DFT results

tetragonal CoS (I4/m) was studied in DFT (LDA), where its near-Fermi-level density of states (DOS, window half-width ≈ 0.2 eV) equals 0.747 states/eV per atom.
Within DFT-PBEsol, tetragonal Pb3Hg2S4Se (I-4m2) is found to have a V/N of 31.4 Å3/atom.
Within GW (G0W0 from HSE06), rhombohedral AlLaP2O6 (R-3m) (10 GPa) is found to have a theoretical min. direct gap of 5.271 eV.
monoclinic AlCu2AuMg4 (C2/m) (+1.5% shear, axes [100] and [010]) was studied in MS-B86bl, where its near-Fermi-level density of states (DOS, window half-width ≈ 0.2 eV) equals 0.277 states/eV per atom.
Experimentally, Ga0.5In0.5P (alloy, F-43m) has a band gap of 1.85 eV (direct). Within DFT-PBEsol, InGaP2 (R3m) is found to have a theoretical min. direct gap of 0.706 eV.
Within DFT-PBEsol, tetragonal Cs2GeCl3Br (I4mm) is found to have a V/N of 33.9 Å3/atom.
orthorhombic Al6Ag2NiCo (Amm2) was studied in DFT-PBEsol, where its formation energy per atom equals -0.20 eV atom⁻¹.
Measurements on Pd2Si (P-62m) find a volume of 13.94 Å³/atom (diffraction). Within PET-OMAD-S (machine-learned potential), Pd2Si (P-62m) is found to have a V/N of 13.9 Å3/atom.
trigonal Bi2Ti3TaP2 (P3m1) was studied in DFT (LDA), where its lowest optical phonon frequency at Γ (imaginary shown as negative) equals 73.74 cm⁻¹.
Within DFT-r2SCAN, tetragonal WCaSe4 (I41/a) is found to have a formation energy per atom of -0.83 eV atom⁻¹.
MoP2 (C2/m) was studied in MACE-MPA-0 (machine-learned potential), where its G_Hill equals 88.65 GPa, its Hill-averaged Young's modulus equals 225.9 GPa, its ΔE relative to Cmc21 equals 70.00 meV/atom, its Voigt-Reuss-Hill Poisson ratio ν_VRH equals 0.274, its longitudinal sound velocity vl (polycrystalline) equals 6.947 km/s and its polycrystalline transverse sound velocity equals 3.876 km/s.
Within MACE-MPA-0+D3(BJ) (machine-learned potential), triclinic InHgBr4 (P-1) is found to have a formation energy per atom of -0.93 eV atom⁻¹.
Within LAK, U2Nb (P6/mmm) is found to have a near-Fermi-level density of states (DOS, window half-width ≈ 0.2 eV) of 1.584 states/eV per atom and a mean magnitude of the group velocity on the Fermi surface of 2.156 10⁵ m/s.
Within LDA (VWN), trigonal ordered TiS1.5Te0.5 (P3m1) (6 GPa) is found to have a theoretical Eg of 0.00 eV.
Within DFT-PBEsol, CrFe2Al (F-43m) (remark: doubtful) is found to have a near-Fermi-level density of states (DOS, window half-width ≈ 0.2 eV) of 0.774 states/eV per atom, a mean magnitude of the group velocity on the Fermi surface of 2.295 10⁵ m/s, an electron spin polarization in an energy window around EF of -36.28 %, a G_Hill of 84.08 GPa, a Hill-averaged Young's modulus of 217.3 GPa and an elastic stiffness coefficient c11 of 217.6 GPa.
Within B1WC, cubic spinel In2CdO4 (4 GPa) is found to have a theoretical Eg of 2.41 eV.